First-principles data

formula & space group & case & method & formation energy from the elements [eV atom⁻¹] & observed \\
\hline
rhombohedral Ag$_2$Pd$_5$Sn$_2$Zn & R$\bar{3}$m & - & r²SCAN & -0.39 & - \\
tetragonal CsCuO & I4/mmm & - & GGA-PBE & -0.95 & - \\
PbW3O9 & P6/mmm & - & r²SCAN & -2.16 & - \\
cubic Cs$_2$F$_6$IrNa & Fm$\bar{3}$m & - & r²SCAN & -2.54 & - \\
hexagonal BBeSc & P$\bar{6}$2m & - & GGA-PBE & -0.33 & - \\
triclinic F$_{11}$Mn$_4$ & P1 & - & r²SCAN+U & -2.76 & - \\
CsCl-type BrRb & - & - & HSEsol & -1.86 & BrRb (cubic, Fm-3m): formation enthalpy -394.6 kJ/mol (298 K) \\
trigonal Cs$_2$Mn$_5$O$_9$ & P$\bar{3}$m1 & - & GGA-PBEsol & -1.68 & - \\
monoclinic Cr$_5$CsS$_8$ & C2/m & - & r²SCAN & -1.15 & - \\
orthorhombic CsCuLa$_2$Se$_4$ & Cmcm & - & r²SCAN+rVV10 & -1.83 & - \\
Mn2Fe2Cu & P4/nmm & - & r²SCAN & 0.03 & - \\
monoclinic HMnO$_3$Sb & Cc & - & r²SCAN+U & -1.53 & - \\
LiBF4 & I41/a & - & r²SCAN & -3.14 & LiBF4 (P3121): formation enthalpy -1838.4 kJ/mol (298 K) \\
NiRh & I41/amd & - & GGA-PBE & 0.05 & - \\
triclinic Cl$_2$F$_4$ScV & P1 & - & r²SCAN+U & -3.07 & - \\
tetragonal CdInRbSb$_2$ & I$\bar{4}$m2 & - & HSEsol & -0.32 & - \\
Tl6Au5Te6 & P-1 & - & r²SCAN+rVV10 & -0.19 & - \\
orthorhombic LuO$_8$RbW$_2$ & Pbcn & - & r²SCANh & -2.71 & - \\
orthorhombic O$_2$Te & Pna2$_1$ & - & r²SCAN & -1.01 & O2Te (P43212): formation enthalpy -322.7 kJ/mol (298.15 K) \\
monoclinic Nb$_2$SiTe$_4$ & P2$_1$/c & no spin & r²SCAN+rVV10 & -0.56 & - \\
orthorhombic KTe$_6$Th$_2$ & Amm2 & - & r²SCAN+rVV10 & -1.28 & - \\
orthorhombic AlCs$_2$F$_7$ & Cmmm & - & r²SCAN & -2.83 & - \\
IrSeBr & P63mc & - & r²SCAN+D4 & -0.34 & - \\
CsTlY2Te4 & P2/m & - & r²SCAN+rVV10 & -1.44 & - \\
CsAuO & Pnma & - & r²SCAN+rVV10 & -0.91 & - \\
orthorhombic C$_3$Co$_3$La$_3$Mg & Pmmm & - & r²SCAN & -0.08 & - \\
orthorhombic PdSiTa & Pnma & - & r²SCAN & -0.63 & - \\
rhombohedral La$_2$Rh$_3$Zn$_{14}$ & R$\bar{3}$m & - & r²SCAN & -0.41 & - \\
triclinic Lu$_2$MgO$_{12}$Zr$_4$ & P1 & - & r²SCAN & -3.66 & - \\
orthorhombic AcSb$_2$ & Cmce & - & r²SCAN+rVV10 & -1.01 & - \\
monoclinic Cl$_6$CuTi & P2 & - & r²SCAN+U+rVV10 & -1.28 & - \\
orthorhombic AsMnRu & Pnma & - & r²SCAN & -0.36 & - \\